{"compound": "ScHfZnGa", "space_group": "P4mm", "method": "DFT-r2SCAN", "mass per unit volume [g/cm³]": 8.245, "mean nearest-neighbor separation [Å]": 2.854, "lattice parameter a [Å]": 3.286, "lattice constant c [Å]": 6.687, "average Ga-site bond length (12 nearest neighbors) [Å]": 3.012}
{"compound": "zirconium vanadium oxide ZrVO4", "space_group": "No. 7", "method": "DFT-r2SCAN", "mass per unit volume [g/cm³]": 5.321, "mean nearest-neighbor separation [Å]": 1.893, "lattice parameter a [Å]": 4.882, "b lattice parameter [Å]": 4.945, "lattice constant c [Å]": 5.359, "lattice angle β of the conventional cell [degrees]": 95.96}
{"compound": "Ca2Ag3Au3Ga4", "space_group": "Imm2", "method": "DFT-r2SCAN", "mass per unit volume [g/cm³]": 9.044, "mean nearest-neighbor separation [Å]": 2.747, "lattice parameter a [Å]": 5.330, "b lattice parameter [Å]": 8.921, "lattice constant c [Å]": 9.836, "mean bond length at the Ag site for 8-fold coordination [Å]": 2.815}
{"compound": "Cs2Li4AsSb", "space_group": "Pmm2", "method": "DFT-PBEsol", "mass per unit volume [g/cm³]": 3.579, "mean nearest-neighbor separation [Å]": 2.851, "lattice parameter a [Å]": 4.621, "b lattice parameter [Å]": 7.197, "lattice constant c [Å]": 6.838, "average Cs-site bond length (12 nearest neighbors) [Å]": 3.848}
{"compound": "ZrSeS", "space_group": "No. 10", "method": "r²SCAN+D3(BJ)", "mass per unit volume [g/cm³]": 4.625, "mean nearest-neighbor separation [Å]": 2.605, "lattice parameter a [Å]": 6.045, "b lattice parameter [Å]": 3.726, "lattice constant c [Å]": 6.449, "lattice angle β of the conventional cell [degrees]": 91.11}
{"compound": "strontium calcium platinum silicide Sr2CaPt3Si6", "space_group": "No. 12", "method": "DFT-r2SCAN", "mass per unit volume [g/cm³]": 6.638, "mean nearest-neighbor separation [Å]": 2.631, "lattice parameter a [Å]": 7.061, "b lattice parameter [Å]": 12.32, "lattice constant c [Å]": 6.063, "lattice angle β of the conventional cell [degrees]": 113.2}
{"compound": "Nb3C", "space_group": "Cmcm", "method": "DFT-r2SCAN", "mass per unit volume [g/cm³]": 8.338, "mean nearest-neighbor separation [Å]": 2.399, "lattice parameter a [Å]": 3.257, "b lattice parameter [Å]": 9.406, "lattice constant c [Å]": 7.560, "mean first-shell distance ⟨R⟩ for the Nb site [Å]": 2.772}
{"compound": "LaIn2BiTe3S", "space_group": "No. 6", "method": "DFT-r2SCAN", "mass per unit volume [g/cm³]": 5.919, "mean nearest-neighbor separation [Å]": 3.005, "lattice parameter a [Å]": 7.676, "b lattice parameter [Å]": 4.459, "lattice constant c [Å]": 8.490, "lattice angle β of the conventional cell [degrees]": 106.6}
{"compound": "VRu2Si", "space_group": "P4/mmm", "method": "DFT-r2SCAN", "mass per unit volume [g/cm³]": 9.138, "mean nearest-neighbor separation [Å]": 2.526, "lattice parameter a [Å]": 2.919, "lattice constant c [Å]": 5.998, "average V-site bond length (12 nearest neighbors) [Å]": 2.709}
{"compound": "intermetallic Mg3Cu2Ag3", "space_group": "No. 189", "method": "DFT-r2SCAN", "mass per unit volume [g/cm³]": 6.534, "mean nearest-neighbor separation [Å]": 2.681, "lattice parameter a [Å]": 7.036, "lattice constant c [Å]": 3.104, "average Cu-site bond length (11 nearest neighbors) [Å]": 2.755}
{"compound": "Ti3HfZn4", "space_group": "P4/mmm", "method": "DFT-r2SCAN", "mass per unit volume [g/cm³]": 7.661, "mean nearest-neighbor separation [Å]": 2.720, "lattice parameter a [Å]": 3.165, "lattice constant c [Å]": 12.62, "average Ti-site bond length (8 nearest neighbors) [Å]": 2.706}
{"compound": "zinc tantalum sulfide ZnTa2S6", "space_group": "No. 136", "method": "DFT-r2SCAN", "mass per unit volume [g/cm³]": 5.603, "mean nearest-neighbor separation [Å]": 2.418, "lattice parameter a [Å]": 5.878, "lattice constant c [Å]": 10.63, "average S-site bond length (3 nearest neighbors) [Å]": 2.452}
{"compound": "NaICl", "space_group": "No. 1", "method": "DFT-PBEsol", "mass per unit volume [g/cm³]": 3.231, "mean nearest-neighbor separation [Å]": 2.730, "lattice parameter a [Å]": 4.135, "b lattice parameter [Å]": 4.212, "lattice constant c [Å]": 11.00, "mean first-shell distance ⟨R⟩ for the Na site [Å]": 3.123}
{"compound": "cadmium cyanamide", "space_group": "No. 166", "lab value": "a = 3.532, c = 14.555 Å (diffraction)", "method": "DFT-r2SCAN", "mass per unit volume [g/cm³]": 4.754, "mean nearest-neighbor separation [Å]": 1.517, "lattice parameter a [Å]": 3.556, "lattice constant c [Å]": 14.58, "mean bond length at the Cd site for 6-fold coordination [Å]": 2.378}
{"compound": "intermetallic NiSn2", "space_group": "No. 225", "method": "DFT-r2SCAN", "mass per unit volume [g/cm³]": 8.167, "mean nearest-neighbor separation [Å]": 2.694, "lattice parameter a [Å]": 6.222, "average Ni-site bond length (8 nearest neighbors) [Å]": 2.694}
{"compound": "intermetallic MnCo5Ni2", "space_group": "No. 139", "method": "DFT-r2SCAN", "mass per unit volume [g/cm³]": 8.739, "mean nearest-neighbor separation [Å]": 2.497, "lattice parameter a [Å]": 4.994, "lattice constant c [Å]": 7.118, "average Ni-site bond length (12 nearest neighbors) [Å]": 2.503}
{"compound": "zinc-blende boron phosphide", "space_group": "No. 216", "system": "[001] axis strained uniaxially by -1.6%", "lab value": "unstrained BP (cubic, F-43m): density = 2.97 g/cm³", "method": "DFT-HSE06", "mass per unit volume [g/cm³]": 3.028, "mean nearest-neighbor separation [Å]": 1.952, "minimum distance from P to its nearest neighbors [Å]": 1.952, "longest P–neighbour distance in the first coordination sphere [Å]": 1.952, "average lateral strain [%]": 0.298}
{"compound": "intermetallic Ti3AgGa2", "space_group": "No. 123", "method": "DFT-r2SCAN", "mass per unit volume [g/cm³]": 6.818, "mean nearest-neighbor separation [Å]": 2.772, "lattice parameter a [Å]": 2.818, "lattice constant c [Å]": 11.99, "mean first-shell distance ⟨R⟩ for the Ti site [Å]": 2.944}
{"compound": "VWSe2Te2", "space_group": "No. 156", "method": "r²SCAN+rVV10", "mass per unit volume [g/cm³]": 7.770, "mean nearest-neighbor separation [Å]": 2.583, "lattice parameter a [Å]": 3.441, "lattice constant c [Å]": 13.50, "average V-site bond length (6 nearest neighbors) [Å]": 2.594}
{"compound": "hexagonal zinc telluride", "space_group": "No. 186", "lab value": "a = 4.31, c = 7.09 Å (wurtzite, 298 K); ZnTe (zincblende, F-43m): density = 5.636 g/cm³", "method": "DFT-r2SCAN", "mass per unit volume [g/cm³]": 5.606, "mean nearest-neighbor separation [Å]": 2.647, "lattice parameter a [Å]": 4.313, "lattice constant c [Å]": 7.095, "minimum Zn–neighbor distance d_min [Å]": 2.647}
{"compound": "Fr2Se2S", "space_group": "No. 36", "method": "DFT-r2SCAN", "mass per unit volume [g/cm³]": 5.175, "mean nearest-neighbor separation [Å]": 2.780, "lattice parameter a [Å]": 8.028, "b lattice parameter [Å]": 12.15, "lattice constant c [Å]": 8.368, "mean Se NN distance [Å]": 2.245}
{"compound": "magnesium mercury oxide Mg6HgO7", "space_group": "No. 139", "method": "DFT-r2SCAN", "mass per unit volume [g/cm³]": 5.239, "mean nearest-neighbor separation [Å]": 2.076, "lattice parameter a [Å]": 3.064, "lattice constant c [Å]": 30.96, "average Hg-site bond length (6 nearest neighbors) [Å]": 2.309}
{"compound": "sodium copper phosphide NaCu4P3", "space_group": "No. 166", "method": "DFT-r2SCAN", "mass per unit volume [g/cm³]": 4.826, "mean nearest-neighbor separation [Å]": 2.358, "lattice parameter a [Å]": 3.818, "lattice constant c [Å]": 30.25, "average Na-site bond length (6 nearest neighbors) [Å]": 2.968}
{"compound": "Pd2SSe", "space_group": "P-4m2", "method": "DFT-r2SCAN", "mass per unit volume [g/cm³]": 6.619, "mean nearest-neighbor separation [Å]": 2.370, "lattice parameter a [Å]": 3.583, "lattice constant c [Å]": 6.327, "average Pd-site bond length (4 nearest neighbors) [Å]": 2.391}